[optPBE-vdW] Mg2SnO4 (Imma, No. 74) (remark: doubtful: it includes the strain energy of another functional's geometry): energy of formation = -2.44 eV per atom
[r²SCAN] cubic ReO3: lattice constant a = 3.747 Å, density = 7.394 g/cm³, mean distance to the nearest neighbour = 1.873 Å, shortest distance from Re to its first shell of neighbours = 1.873 Å, longest distance from Re to its first shell of neighbours = 1.873 Å [measured: a = 3.742 Å (ReO3 type, simple cubic), density = 7.4 g/cm³]
[PET-OMAD-S (machine-learned potential)] TiMoCN (P31m, No. 157): bulk modulus = 263 GPa
[HSE] CsY2TlS4 (P-6m2, No. 187): calculated band gap = 2.71 eV
[MACE-MPA-0 (machine-learned potential)] YCoSn2 (Cmcm, No. 63): bulk modulus = 90 GPa
[PBEsol+D3(BJ)] ordered Mg0.5Hg0.5S (R3m, No. 160): elastic constant C13 = 48.26 GPa, elastic constant C33 = 83.51 GPa, elastic constant C44 = 12.30 GPa, Poisson's ratio (Hill average) = 0.399, longitudinal speed of sound in a polycrystal = 4.007 km/s, transverse speed of sound in a polycrystal = 1.641 km/s
[HSE] WNi2 (Immm, No. 71): lowest optical phonon at the zone centre (negative if imaginary) = 142.8 cm⁻¹
[r²SCAN] Y3ScC2S2 (P3m1, No. 156): energy of formation = -1.55 eV per atom
[r²SCAN+SOC] ZrNi4Ag (F-43m, No. 216), +2.4% biaxial strain in the (001) plane, other dimensions held: density of states within about 0.2 eV of the Fermi level = 0.664 states/eV per atom, energy relative to the unstrained cell = 18.85 meV/atom, mean in-plane stress, positive in tension = 9.039 GPa
[SevenNet-l3i5 (machine-learned potential)] Sb3GaS3Se3 (R3) (remark: doubtful: it relaxed to a cell whose proportions differ from the given one's by over 8%): energy of formation = -0.26 eV per atom
[r²SCAN] AgAu5In2 (I4/mmm): density = 14.90 g/cm³, mean distance to the nearest neighbour = 2.921 Å
[SevenNet-l3i5 (machine-learned potential)] Sr2ZnTe2F2 (P-4m2): lowest optical phonon at the zone centre (negative if imaginary) = 52.91 cm⁻¹
[SG4] WTiSi2C4 (P3m1, No. 156): energy of formation = 0.07 eV per atom
[GGA-PBEsol] Li2H4O2BrI (Pmm2, No. 25), +1% uniaxial strain along [001]: energy relative to the unstrained cell = 0.108 meV/atom, uniaxial stress, positive in tension = 0.345 GPa
[GGA-PBEsol] monoclinic BaBiO3 (C2/m, No. 12): lowest optical phonon at the zone centre (negative if imaginary) = 49.26 cm⁻¹
[GGA-PBEsol] HfPtGe (P63mc): energy of formation = -0.92 eV per atom
[GGA-PBEsol] Ga2Al2As3Bi (Cmm2, No. 35): shear modulus (Hill average) = 33.77 GPa, Young's modulus (Hill average) = 85.50 GPa, Poisson's ratio (Hill average) = 0.266, longitudinal speed of sound in a polycrystal = 4.497 km/s, transverse speed of sound in a polycrystal = 2.539 km/s, elastic Debye temperature = 288.1 K
[GGA-PBEsol] Ba2RuZnN (P4/mmm, No. 123): elastic constant C33 = 286.9 GPa, elastic constant C44 = 21.03 GPa, Poisson's ratio (Hill average) = 0.296, longitudinal speed of sound in a polycrystal = 4.041 km/s, transverse speed of sound in a polycrystal = 2.176 km/s, elastic Debye temperature = 250.2 K
[PET-OMat-S (machine-learned potential)] V3Mo3Au2 (R32, No. 155): shear modulus (Hill average) = 64.16 GPa, Young's modulus (Hill average) = 174.9 GPa, elastic constant C11 = 296.2 GPa, elastic constant C12 = 172.1 GPa, elastic constant C13 = 175.8 GPa, elastic constant C33 = 279.5 GPa
[DSH+SOC] RbIn2TlSe4 (P-6m2, No. 187), -2% biaxial strain in the (10-10) plane: calculated band gap = 1.20 eV
[r²SCAN] Sr6ZrO8 (Fm-3m, No. 225), +4.5% uniaxial strain along [111]: volume = 17.8 Å³ per atom
[DFT-LDA] Sn7C (P-43m, No. 215): volume = 27.8 Å³ per atom
[PBE0-1/3] Ta2Se5 (C2/c, No. 15) (remark: doubtful): calculated smallest direct gap = 1.340 eV
[HSE] NiRuAl2 (I-4m2, No. 119): volume = 12.8 Å³ per atom
[r²SCAN] AgAlTeSe (I2_12_12_1, No. 24): mean electronic relative permittivity = 6.847, long-wavelength refractive index (mean over directions) = 2.617
[PET-MAD-S 1.6 (machine-learned potential)] Cd3Be3Se5Te (P3m1, No. 156): energy of formation = -0.69 eV per atom
[HSE] ordered Ga0.75Al0.25As0.25Sb0.75 (Pmm2, No. 25): energy of formation = -0.31 eV per atom
[r²SCAN+D4] trigonal Se (P3121), -0.75% biaxial strain in the (10-10) plane: calculated smallest direct gap = 1.449 eV [measured: unstrained Se (P3221): smallest direct gap = 1.95 eV (at an unstated temperature)]
[GGA-PBEsol] Fe6Ir2RhAu3 (C2/m): net moment = 1.59 μB per atom
[GGA-PBEsol] Pd3Zn (P-6m2): resistivity at 300 K = 5.8 μΩ cm
[WC] Rb4I3BrF4 (Amm2, No. 38), +0.5% uniaxial strain along [001]: volume = 28.0 Å³ per atom
[HSE] Ta2NbWCu2 (Cmmm, No. 65): lowest optical phonon at the zone centre (negative if imaginary) = 62.03 cm⁻¹